First-principles data

Calculations on SbTe (P-3m1) with rev-vdW-DF2 yield a cell volume per atom of 32.5 Å3/atom.

Calculations on AgRhS2 (R-3m) with DFT-HSE06 yield a cell volume per atom of 19.3 Å3/atom.

Calculations on PaS (Fm-3m, cubic) with DFT-r2SCAN yield a cell volume per atom of 21.1 Å3/atom.

With r²SCAN+rVV10, we obtain for CdAs4 (P4_12_12, tetragonal) a cell volume per atom of 24.1 Å3/atom.

Calculations on RbTlS2 (R-3m, rhombohedral) with r²SCAN+rVV10 yield a cell volume per atom of 26.4 Å3/atom.

With DFT-r2SCAN, we obtain for Gd3O3N (P-31m, trigonal) a cell volume per atom of 15.8 Å3/atom.

With DFT-r2SCAN, we obtain for lanthanum nitride (R3m, rhombohedral) a cell volume per atom of 18.8 Å3/atom. As measured, LaN (Fm-3m) has a volume of 18.62 Å³/atom (diffraction).

With DFT-PBEsol, we obtain for Zn(OH)Cl (Pna21) a cell volume per atom of 15.9 Å3/atom.

Calculations on ordered GaSb0.5P0.5 (I-42d, tetragonal) with r²SCAN+rVV10 yield a cell volume per atom of 23.9 Å3/atom.

Calculations on CdSn3GeTe3Se2 (P3m1, trigonal) with r²SCANh yield a cell volume per atom of 30.3 Å3/atom.

With DFT-HSE06, we obtain for ZnSn3O4 (Fm-3m) a cell volume per atom of 16.1 Å3/atom.

With r²SCAN+rVV10, we obtain for Be3SiAs2Se2 (Pmc2_1, orthorhombic) a cell volume per atom of 18.0 Å3/atom.

With DFT-r2SCAN, we obtain for Bi8TiF6 (P4/nmm, tetragonal) a cell volume per atom of 26.6 Å3/atom.

With r²SCAN+D4, we obtain for HfPo (P4/nmm, tetragonal) a cell volume per atom of 27.8 Å3/atom. Experiment gives HfPo (P63/mmc) a volume of 23.95 Å³/atom (diffraction).

Calculations on Li2InAlSi2 (I-42d, tetragonal) with r²SCAN+rVV10 yield a cell volume per atom of 18.5 Å3/atom.

Calculations on yttrium zirconate (Fd-3m, cubic) with DFT-HSE06 yield a cell volume per atom of 13.0 Å3/atom.

With r²SCAN+rVV10, we obtain for Cs2Cd3Te4 (P2/c, monoclinic) a cell volume per atom of 38.0 Å3/atom. In experiments on Cs2Cd3Te4 (Ibam), the volume is 37.08 Å³/atom (diffraction).

Calculations on Ba2InTaS6 (P2_1/c, monoclinic) with DFT-r2SCAN yield a cell volume per atom of 24.5 Å3/atom.

Calculations on NaFeAlH6 (P312, trigonal) with r²SCAN+rVV10 yield a cell volume per atom of 8.7 Å3/atom.

With DFT-r2SCAN, we obtain for CaErSe2 (P4/mmm, tetragonal) a cell volume per atom of 24.0 Å3/atom.

With DFT-r2SCAN, we obtain for Be2PdS3 (P4_2/mmc, tetragonal) a cell volume per atom of 15.9 Å3/atom.

Calculations on Ge3AsTe3 (R3m, rhombohedral) with rev-vdW-DF2 yield a cell volume per atom of 26.7 Å3/atom.

Calculations on CuAsTe2 (Pnma, orthorhombic) with r²SCAN+rVV10 yield a cell volume per atom of 26.6 Å3/atom.

Calculations on lithium calcium phosphate (P31c, trigonal) with DFT-PBEsol yield a cell volume per atom of 11.6 Å3/atom. In the lab, it shows a volume of 11.63 Å³/atom (diffraction).

Calculations on Fe2OsTe6 (P-31m) with DFT-r2SCAN yield a cell volume per atom of 22.0 Å3/atom.

With DFT-r2SCAN, we obtain for Au2Hg3 (P4_132, cubic) a cell volume per atom of 20.9 Å3/atom.

Calculations on quartz-type germania with DFT-HSE06 yield a cell volume per atom of 14.1 Å3/atom. As measured, it has a volume of 13.54 Å³/atom (298 K, diffraction).

Calculations on vanadium monoxide (Cmcm, orthorhombic) with r²SCAN+U yield a cell volume per atom of 10.0 Å3/atom. As measured, VO (Fm-3m) has a volume of 8.57 Å³/atom (diffraction).

Calculations on Ag2Al (Cmcm) with r²SCAN+rVV10 yield a cell volume per atom of 16.2 Å3/atom.

With DFT-r2SCAN, we obtain for BeSi2C2 (P3m1, trigonal) a cell volume per atom of 10.4 Å3/atom.

Calculations on Ir2Pt (Pnma) with DFT-HSE06 yield a cell volume per atom of 14.4 Å3/atom.

With r²SCAN0, we obtain for Rb2HfO3 (P2_1/m, monoclinic) a cell volume per atom of 23.5 Å3/atom.